Crystal; Space group; Case; Method; Result; expt.
InGaBi2 intermetallic; P3m1; -; SCAN; DOS near EF (about ±0.2 eV) 0.098 states/eV per atom; -
CaAg intermetallic; Pm-3m; -; HSE12s+SOC; atomic volume 26.8 Å^3/atom; CaAg (Cmcm): volume 27.05 Å³/atom (diffraction)
MoNi5; Cmmm; -; SevenNet-0 (machine-learned potential); atomic volume 11.5 Å^3/atom; -
tin molybdenum selenide (SnMoSe4); Cm; -; rev-vdW-DF2; E_form -0.27 eV per atom; -
sodium uranium oxide (NaUO4); R-3m; -; HSE06; atomic volume 13.4 Å^3/atom; volume 13.28 Å³/atom (diffraction)
VSiC2; P3m1; [11-20] axis strained by +1%, remaining dimensions unchanged; MACE-MPA-0 (machine-learned potential); "strain-induced change in total energy 1.066 meV per atom; tension-positive uniaxial stress 3.086 GPa"; -
α-tetrathiafulvalene (C6H4S4); P21/c; -; r²SCAN+D3(BJ); "min. C–1NN distance 1.080 angstrom; longest C bond length in the first coordination shell 1.352 angstrom"; -
Zr4Fe2Pt2SbAs3; C2; (100) biaxial strain, ε = -4.5%; PBEsol; calculated band gap Eg 0.99 eV; -